Compound; Symmetry; Case; measured; Functional; Remark; Result
monoclinic ordered PtIrGe0.5Si1.5; Pm, No. 6; -; -; DFT-PBE; doubtful: it includes the strain energy of another functional's geometry; energy of formation -0.6 eV per atom
Pb2SSe; R-3m; +4.5% shear strain between [1-100] and [0001]; -; DFT-PBE; -; "mean distance to the nearest neighbour 2.971 Å; shortest distance from Se to its first shell of neighbours 3.033 Å; longest distance from Se to its first shell of neighbours 3.126 Å"
In2Te3; -; sheet; -; DFT-PBE; doubtful; density of states within about 0.2 eV of the Fermi level 0.385 states/eV per atom
trigonal ordered Cd0.2Hg0.8S; P3m1, No. 156; -; -; DFT-PBEsol; -; volume 25 Å³ per atom
trigonal Hg1 S6 Zn5; P3m1, No. 156; -; -; DFT (LDA); -; calculated smallest direct gap 0.905 eV
GeSiO4; C2221; +2% uniaxial strain along [001], other dimensions held; -; DFT-PBE; -; calculated band gap 4.2 eV
cubic Br6 Cs1 Rb1 Sn1; F-43m, No. 216; -; -; PBE+D3(BJ); doubtful; hole mass (harmonic mean over directions) 1.154 m_e
orthorhombic Ta1 V1 Y1 Zr1; Pmm2, No. 25; -; -; DFT-PBEsol; -; volume 20 Å³ per atom
rhombohedral ordered Ga0.4In0.2Al0.4N; R3m, No. 160; biaxially strained by +1% in the (0001) plane; -; SevenNet-l3i5 (machine-learned potential); -; volume 10 Å³ per atom
trigonal Co1 Ni1 Ru1 Si6; P3m1, No. 156; biaxially strained by +1.5% in the (10-10) plane; -; DFT-PBEsol; -; "density of states within about 0.2 eV of the Fermi level 0.377 states/eV per atom; energy relative to the unstrained cell 3.551 meV/atom; mean in-plane stress, positive in tension 2.944 GPa"
orthorhombic N5 Sc4 Y1; Immm, No. 71; -; -; DFT-PBE; -; "lattice constant a 3.248 Å; lattice constant b 4.616 Å; lattice constant c 16.27 Å; density 4.612 g/cm³; mean distance to the nearest neighbour 2.260 Å; shortest distance from Sc to its first shell of neighbours 2.242 Å"
monoclinic K2 N2 O3 S3; Pm, No. 6; -; -; SCAN; doubtful: it includes the strain energy of another functional's geometry; energy of formation -0.5 eV per atom
GeSi15; P3m1; +3.6% shear strain between [0001] and [11-20]; -; GFN1-xTB (tight binding); -; calculated smallest direct gap 0.759 eV
Se2 W1; -; two-dimensional crystal; -; DFT-PBEsol; -; lowest optical phonon at the zone centre (negative if imaginary) 173.4 cm⁻¹
orthorhombic As3 Bi1 Ni4; Pmm2, No. 25; -1.5% strain along the [100] axis, no transverse cell relaxation; -; DFT-r2SCAN; -; calculated band gap 0.0 eV
Sn1 Te2; -; two-dimensional crystal; -; DFT-r2SCAN; -; "mean distance to the nearest neighbour 2.954 Å; height between the outermost atoms 3.501 Å; lattice constant a 4.121 Å; mean distance from the Te site to its 3 nearest neighbours 2.954 Å"
Ge1 S1 Se1; -; two-dimensional crystal; -; DFT (LDA); -; work function 5.8 eV
LaBiAl2O6; R32; -; -; DFT-r2SCAN; -; mean electron mass 0.33 electron masses
CaV2As2; P-3m1; -; -; DFT-PBE; -; density of states within about 0.2 eV of the Fermi level 0.480 states/eV per atom
alpha-cristobalite SiO2; P41212; -1.5% uniaxial strain along [001]; unstrained SiO2 (P41212): volume = 14.27 Å³/atom (diffraction); DFT-PBE; -; volume 15 Å³ per atom
tetragonal ordered Hf0.5Ti0.5N; P4/mmm, No. 123; at the lattice parameters of HfZrN2; -; DFT (LDA); -; "density of states within about 0.2 eV of the Fermi level 0.446 states/eV per atom; mean Fermi velocity 6.893 10⁵ m/s; shear modulus (Hill average) 143.6 GPa; Young's modulus (Hill average) 344.4 GPa; elastic constant C11 384.5 GPa; elastic constant C12 112.9 GPa"
TiO2-II; Pbcn, No. 60; -1% uniaxial strain parallel to [010]; unstrained TiO2 (anatase, I41/amd): electron mass = 1 m_e (smallest effective mass, slightly oxygen-deficient); DFT-PBEsol; doubtful; mean electron mass 1.95 electron masses
orthorhombic ordered In0.75Ga0.25P; Amm2, No. 38; +3.38% shear, axes [100] and [010]; -; DFT-r2SCAN; -; lowest optical phonon at the zone centre (negative if imaginary) 55.12 cm⁻¹
InHF2; P4/mmm; on the lattice of ScHF2; -; DFT-PBEsol; -; "mean distance to the nearest neighbour 1.973 Å; mean distance from the In site to its 6 nearest neighbours 1.982 Å"